DFT results

With DFT (r2SCAN), we obtain for Zn2BeO3 (Imm2) an average volume per atom of 9.9 Å3/atom.
Calculations on Ca<sub>6</sub>Ti<sub>3</sub>Ta<sub>5</sub>N<sub>14</sub> (P-3m1) with DFT (r2SCAN) yield an average volume per atom of 11.6 Å3/atom.
With DFT (r2SCAN), we obtain for HfIr<sub>2</sub> (Fm-3m) an average volume per atom of 18.9 Å3/atom.
With r2SCANh, we obtain for LiZnTaO<sub>4</sub> (P4<sub>3</sub>22) an average volume per atom of 11.0 Å3/atom.
Calculations on keatite (SiO2) (P43212) with DFT (r2SCAN) yield an average volume per atom of 13.6 Å3/atom. When it is measured, the volume is 13.34 Å³/atom (diffraction).
With DFT (r2SCAN), we obtain for HfZrC (R-3m) an average volume per atom of 16.4 Å3/atom.
With r2SCAN+rVV10, we obtain for 2H-WTe2 (P63/mmc) an average volume per atom of 25.7 Å3/atom.
With r2SCAN+D4, we obtain for TiSb<sub>2</sub>S<sub>5</sub> (C2/m) an average volume per atom of 24.5 Å3/atom.